Volume: calculated and measured

Cs3Ba4(CO3)3F5 (P63mc). Calculations give 18.23 Å³/atom with r²SCAN. Measurements give 18.22 Å³/atom (293 K, diffraction).

CH7N5O3 (P-1). Calculations give 8.4 Å³/atom with r2SCAN+rVV10. In the lab it is 9.08 Å³/atom (296 K, diffraction).

K8SnSb4 (Fd-3m). Calculations give 42.02 Å³/atom with r²SCAN and 41.06 Å³/atom with r2SCAN+rVV10. Measurements give 41.48 Å³/atom (diffraction).

H-type La2Si2O7 (P-1). Calculations give 12.99 Å³/atom with GGA-PBEsol, 13.23 Å³/atom with r²SCAN and 13.14 Å³/atom with SCAN. Experiment gives 13.17 Å³/atom (diffraction).

C4H4ILiO5 (P21/c). Calculations give 12.08 Å³/atom with r2SCAN+rVV10. Experiment gives 12.97 Å³/atom (295 K, diffraction).

MnO(OH) (Pnma). Calculations give 8.71 Å³/atom with r2SCAN+U+rVV10, 8.77 Å³/atom with r²SCAN and 8.85 Å³/atom with r2SCAN+U. Measurements give 8.72 Å³/atom (diffraction).

NaFeF3 (Cmcm). Calculations give 11.61 Å³/atom with r²SCAN, 12.27 Å³/atom with GGA-PBE and 11.46 Å³/atom with GGA-PBEsol. In the lab it is 11.95 Å³/atom (300 K, diffraction).

C5H5CuIN3O (C2/c). Calculations give 12.07 Å³/atom with r2SCAN+rVV10. Experiment gives 12.52 Å³/atom (100 K, diffraction).

C5H5NO5S (P212121). Calculations give 9.77 Å³/atom with r2SCAN+rVV10. In the lab it is 10.53 Å³/atom (293 K, diffraction).

Ag(C8H6ON4S)(PF6) (Cm). Calculations give 10.51 Å³/atom with r2SCAN+rVV10. Measurements give 11.28 Å³/atom (273 K, diffraction).

Ag2TiI6O18 (R-3). Calculations give 14.46 Å³/atom with r²SCAN. In the lab it is 14.42 Å³/atom (293 K, diffraction).

SrFe2(P2O7)2 (P-1). Calculations give 12.42 Å³/atom with HSE, 12.05 Å³/atom with r2SCAN+U+rVV10 and 12.78 Å³/atom with PBE+U. Experiment gives 12.15 Å³/atom (298 K, diffraction).